DFT results

PET-OMAD-S (machine-learned potential) run on TiVGe4 (F222) finished: volume = 14.9 Å³/atom
DFT-LDA run on SrPdCuGe2 (I-4m2), under 4 GPa pressure finished: density of states within about 0.2 eV of the Fermi level = 0.462 states/eV per atom
GGA-PBEsol run on SrMg4O5 (C2/m) finished: formation energy = -2.64 eV/atom
r²SCAN run on Sr2Al2Si2P3N3 (P1) finished: highest zone-centre vibration of the computed cell = 756.8 cm⁻¹, energy of mixing from SrAlSiN3 and SrAlSiP3 in the P21 structure = 91.89 meV/atom
r²SCAN run on LiTlTiF6 (P312) finished: lowest optical phonon at the zone centre (negative if imaginary) = 50.84 cm⁻¹
GGA-PBEsol run on Mg2Zr2Hg (I4/mmm) finished: lowest optical phonon at the zone centre (negative if imaginary) = 90.46 cm⁻¹
vdW-DF-cx run on Ga2Al5As5Sb2 (R3m) finished: electron effective mass = 0.36 m_e
rev-vdW-DF2 run on ScRhTe (F-43m), +0.75% (001) biaxial strain (remark: without LO-TO splitting) finished: highest zone-center phonon = 215 cm-1
PET-OMAD-S (machine-learned potential) run on Mo2Ga2C (P6_3/mmc) (remark: without LO-TO splitting) finished: highest zone-center phonon = 641 cm-1
HSEsol+SOC run on Ru (Cmcm) finished: theoretical band gap = 0.00 eV [measured: Ru (P63/mmc): band gap 0 eV (a metal, no gap)]
GGA-PBEsol run on Mg5Zr3 (I4/mmm) finished: bulk modulus = 62 GPa
EAM (force field) run on Pt7Pd (Fm-3m) finished: volume = 15.0 Å³/atom
HSE run on NiSnF6 (R-3) finished: magnetic moment = 0.25 μB/atom
HISS run on Mo4Al (I4/m) finished: density of states within about 0.2 eV of the Fermi level = 0.414 states/eV per atom
DFT-LDA run on Ag4SiGeTe6 (Cm) (remark: doubtful: it includes the strain energy of another functional's geometry) finished: formation energy = 0.08 eV/atom
HSE run on ScAlRh2 (Immm) finished: volume = 14.7 Å³/atom
r²SCAN run on Ba3MgO4 (P6_3/mmc) (remark: doubtful: two programs disagree under PBEsol) finished: hole mass (harmonic mean over directions) = 0.884 m_e
r²SCAN run on ZrZnCoAl (F-43m) finished: formation energy = -0.36 eV/atom
Tersoff (force field) run on Ge (I4/mmm) finished: volume = 24.2 Å³/atom [measured: Ge (Fd-3m): volume 22.64 Å³/atom (298 K, diffraction)]
GGA-PBEsol run on K4InI4Br (Cm) finished: volume = 40.9 Å³/atom
SevenNet-l3i5+D3(BJ) (machine-learned potential) run on NO2 (P-1) finished: lowest optical phonon at the zone centre (negative if imaginary) = 84.42 cm⁻¹
MS1 run on NaRuF6 (R-3), -0.5% (0001) biaxial strain finished: largest spin moment on one atom = 2.171 μB, energy relative to the unstrained cell = 0.278 meV/atom, mean in-plane stress, positive in tension = -0.057 GPa
GGA-PBEsol run on wurtz-stannite Cu2HgSiS4 finished: formation energy = -0.45 eV/atom
HSE run on RbKPdC2 (P3m1) finished: theoretical band gap = 2.38 eV
GGA-PBEsol run on Li2TlAsI6 (R-3), -1% [0001] uniaxial strain finished: energy relative to the unstrained cell = 0.146 meV/atom, uniaxial stress, positive in tension = -0.130 GPa
r²SCAN run on Ca2ScNbO6 (R-3) (remark: without LO-TO splitting) finished: highest zone-center phonon = 815 cm-1
vdW-DF-cx run on fcc Ir (Fm-3m), +1.6% [110] uniaxial strain finished: density of states within about 0.2 eV of the Fermi level = 0.944 states/eV per atom, mean Fermi velocity = 7.670 10⁵ m/s, Drude plasma energy (mean over directions) = 10.51 eV, resistivity times mean free path, ρλ (mean over directions) = 3.710 10⁻¹⁶ Ω m², energy relative to the unstrained cell = 6.438 meV/atom, uniaxial stress, positive in tension = 9.031 GPa [measured: Ir (Fm-3m): product of resistivity and mean free path 3.8 10⁻¹⁶ Ω m² (film, 295 K, by Fuchs' model, Fuchs-Sondheimer fit of resistivity against thickness)]
HSE run on Mg2Cd4Se5Te (P3m1) finished: theoretical smallest direct gap = 1.173 eV, hole mass (harmonic mean over directions) = 0.374 m_e
GGA-PBEsol run on Mg2Zn2STe3 (Pmm2), +3% [100] uniaxial strain (remark: without LO-TO splitting) finished: highest zone-center phonon = 336 cm-1
PET-MAD-S 1.6 (machine-learned potential) run on Pb6SnS7 (R-3m) finished: elastic constant C44 = 42.11 GPa, Poisson's ratio (Hill average) = 0.289, longitudinal speed of sound in a polycrystal = 3.610 km/s, transverse speed of sound in a polycrystal = 1.967 km/s, elastic Debye temperature = 219.0 K
r²SCAN+D3(BJ) run on MgAlB4 (Immm) (remark: doubtful: it includes the strain energy of another functional's geometry) finished: formation energy = -0.17 eV/atom
GFN1-xTB (tight binding) run on ZrSe2 (R3m) (remark: doubtful: it relaxed to a cell whose proportions differ from the given one's by over 8%) finished: density of states within about 0.2 eV of the Fermi level = 1.322 states/eV per atom, mean Fermi velocity = 0.419 10⁵ m/s